Computed values

| Compound | Space group | System | Theory | Volume [Å³ per atom] | experimental value |
|---|---|---|---|---|---|
| Ba2RuH6 | Fm-3m | - | hybrid DFT (HSE06) | 14.3 | - |
| rubidium bismuth indium iodide (RbBiIn₂I₆) | #146 | - | DFT (PBEsol) | 46.2 | - |
| MgY2Rh2 | Immm | at 3 GPa | MACE-MPA-0 (machine-learned potential) | 20.6 | - |
| Mg₃CdIn₂Bi₂ intermetallic | #69 | - | DFT (r2SCAN) | 25.2 | - |
| TaPt₅ intermetallic | #12 | ε_biax = +3% in the (001) plane | MACE-MPA-0 (machine-learned potential) | 16.3 | - |
| HfPdAgAl | F-43m | - | PBEsol+SOC | 16.6 | - |
| Mg₃ZnSi₂O₈ | #164 | - | PET-OMat-S+D3(BJ) (machine-learned potential) | 10.5 | - |
| strontium scandium tantalum oxide (Sr₂ScTaO₆) | #87 | - | MACE-MPA-0 (machine-learned potential) | 13.5 | - |
| Au3Zn | Pm-3m | - | DFT (r2SCAN) | 16.7 | Au3Zn (Cmce): volume = 16.26 Å³/atom (diffraction) |
| indium bismuth sulfide (InBiS) | #12 | - | r²SCAN+D3(BJ) | 30.1 | - |
| thorium osmium hydride (ThOsH₆) | #166 | under 4 GPa pressure | SevenNet-l3i5 (machine-learned potential) | 8.7 | - |
| La₆SbAs₂Te₃ | #12 | - | DFT (PBEsol) | 31.4 | - |
| WGe₂ (tungsten digermanide) | #139 | ε_biax = +1% in the (001) plane | SevenNet-l3i5 (machine-learned potential) | 15.7 | - |
| AgAlSe₂ (silver aluminium diselenide) | #194 | - | PBEsol+SOC | 22.8 | AgAlSe2 (I-42d): volume = 23.83 Å³/atom (diffraction) |
| Ag₅Al intermetallic | #123 | under 6 GPa pressure | r²SCAN+SOC | 16.1 | - |
| Ba5SrZn2 | I4/mmm | - | DFT (r2SCAN) | 48.2 | - |
| GaB₂NP₂ | #156 | - | DFT (r2SCAN) | 11.8 | - |
| hafnium niobium carbide (HfNbC) | #31 | - | PET-OMat-S (machine-learned potential) | 15.4 | - |
| lithium scandium gallium sulfide (Li₂ScGaS₄) | #82 | - | r²SCAN+D3(BJ)-ATM | 21.2 | - |
| L12 Pt3Ag | Pm-3m | -1.6% uniaxial strain along [001] | EAM (force field) | 15.0 | unstrained Pt3Ag (Pm-3m): volume = 14.83 Å³/atom (diffraction) |
| LiCa₂NTe | #123 | - | revTPSS | 20.4 | - |
| scandium indium sulfide (ScInS₂) | #194 | ε_biax = -3% in the (0001) plane | hybrid DFT (HSE06) | 21.6 | - |
| Ga₄NP₂As | #121 | - | PET-OMat-S (machine-learned potential) | 18.7 | - |
| Nb₂Cu intermetallic | #129 | - | HSEsol | 15.7 | - |
| Zr3Sc3Ru2Rh4 | I4/mmm | - | TM | 16.9 | - |
| RbSrCaO₆I | #146 | under 10 GPa pressure | PET-OMat-S (machine-learned potential) | 14.7 | - |
| GeSbTe₃ | #148 | - | HSE06+D3(BJ) | 30.0 | - |
| Zr₂AuAg intermetallic | #99 | - | SevenNet-0 (machine-learned potential) | 20.3 | - |
| Y3Ga2InN6 | C2/m | - | DFT (PBEsol) | 12.7 | - |
| tetragonal hafnium(IV) oxide | - | - | SCAN+rVV10 | 10.8 | HfO2 (P21/c): volume = 11.53 Å³/atom (diffraction) |
| ScAgCuIn intermetallic | #216 | ε_biax = +2% in the (001) plane | DFT (PBEsol) | 17.5 | - |
| Cd₃HgS₃Se | #6 | - | hybrid DFT (HSE06) | 26.5 | - |